Calculated properties

crystal; space group; system; method; remark; result; measured
LaCu2; P6/mmm; -; WC; -; "density of states within about 0.2 eV of the Fermi energy 0.621 states/eV per atom; average vF 5.355 10⁵ m/s"; -
NbTi2Si6; C222; -0.75% uniaxial strain along [010]; GGA-PBE; -; calculated E_gap 0.00 eV; -
MoGeSi; I4mm, tetragonal; biaxially strained by +1% in the (001) plane; GGA-PBE; -; average volume per atom 14.7 Å³ per atom; -
argutite (GeO2); -; -; PET-OMat-S (machine-learned potential); -; "single-crystal elastic constant C13 145.8 GPa; single-crystal elastic constant C33 490.1 GPa; single-crystal elastic constant C44 133.7 GPa"; C13 = 187.4 GPa (single crystal, ultrasonics), C33 = 599.4 GPa (single crystal, ultrasonics), C44 = 161.5 GPa (rutile structure, 298 K)
SrO; P63/mmc; started as P63/mmc; PBE+D3; -; ΔE relative to the B1 phase 80.00 meV per atom; -
ordered W0.5Mo0.5S1.5Se0.5; Cm, monoclinic; biaxially strained by -1% in the (100) plane; GFN1-xTB (tight binding); -; mh* (harmonic average over directions) 1.551 m0; -
zinc-blende CdTe; F-43m; -1.2% biaxial strain in the (001) plane; PET-OMAD-S (machine-learned potential); -; "E_strain 1.255 meV per atom; avg. in-plane stress (+ = tension) -0.484 GPa"; -
Mo2SeTe3; -; sheet, +1% uniaxial strain along a shortest lattice vector, other dimensions held; WC; doubtful; CBM depth below vacuum 4.03 eV; -
WGeSi; Ibam, orthorhombic; -2.4% [010] uniaxial strain; r²SCAN; -; "lattice parameter a 8.021 angstrom; b-axis length 9.045 angstrom; unit-cell edge length c 4.632 angstrom; crystal density 11.25 g/cm³; average distance from each atom to its closest neighbor 2.576 angstrom; minimum first-shell coordination distance d_min of Si 2.576 angstrom"; -
WS2; -; freestanding sheet, both in-plane lattice constants changed by +0.75%; Stillinger-Weber (force field); -; frequency of the lowest Γ-point optical mode (negative values denote imaginary frequencies) 276.5 1/cm; -
beta-CuCl; -; biaxially strained by +1% in the (0001) plane; SevenNet-l3i5 (machine-learned potential); -; frequency of the lowest Γ-point optical mode (negative values denote imaginary frequencies) 31.03 1/cm; -
TiWO4; Cmmm, orthorhombic; biaxially strained by +2.4% in the (001) plane; GGA-PBE; -; average volume per atom 11.4 Å³ per atom; -
PbGeO2; P4/nmm; -; HSE; -; calculated E_gap 1.84 eV; -
NbSiC2; R3m, rhombohedral; Pm ordering, 50% unlike pairs; GGA-PBE; -; "density of states within about 0.4 eV of the Fermi energy 0.414 states/eV per atom; energy relative to the R3m ordering 0.000 meV per atom"; -
ordered Si0.5Ge0.25Sn0.25; P-4m2, tetragonal; -; PET-MAD-S 1.6 (machine-learned potential); -; average volume per atom 24.3 Å³ per atom; -
InGa3N3Sb; Pmm2, orthorhombic; +1.6% [100] uniaxial strain, lateral dimensions fixed; PBE+D3(BJ); -; density of states within about 0.2 eV of the Fermi energy 0.138 states/eV per atom; -
Li2MnFeO4; P2, monoclinic; biaxially strained by -1% in the (001) plane; GGA-PBE; doubtful; "unit-cell edge length c 4.345 angstrom; longest O bond length in the first coordination shell 2.225 angstrom"; -
ordered Ge0.25Si0.75O2; Immm, orthorhombic; -; rigid-ion Morse (force field); without LO-TO splitting; highest-frequency Γ mode without LO–TO splitting 1035 1/cm; -
ordered Mg0.25Hg0.375Zn0.375S; P3m1, trigonal; under biaxial strain of +2% in the (0001) plane, other dimensions fixed; GLLB-SC; -; calculated E_gap 1.24 eV; -
AgTlSe2; I-42d, tetragonal; pressure: 1.5 GPa; GGA-PBEsol; -; "lattice parameter a 6.038 angstrom; unit-cell edge length c 12.09 angstrom; crystal density 7.087 g/cm³; average distance from each atom to its closest neighbor 2.593 angstrom; average Tl-site bond length (4 nearest neighbors) 2.662 angstrom"; -
Li3As; P6/mmm, hexagonal; -; GGA-PBE; -; average volume per atom 21.7 Å³ per atom; Li3As (P63/mmc): volume = 16.27 Å³/atom (diffraction)
L10 NiCu; P4/mmm; -1.6% biaxial strain in the (001) plane; PET-OMat-S (machine-learned potential); without LO-TO splitting; highest-frequency Γ mode without LO–TO splitting 281 1/cm; -
CoAl3; P4/mmm; +2.4% uniaxial strain along [100]; EAM (force field); without LO-TO splitting; highest-frequency Γ mode without LO–TO splitting 296 1/cm; -
layered perovskite Na2La2Ti3O10; -; biaxially strained by +3% in the (001) plane; GGA-PBEsol; -; average volume per atom 12.7 Å³ per atom; unstrained Na2La2Ti3O10 (I4/mmm): volume = 12.36 Å³/atom (diffraction)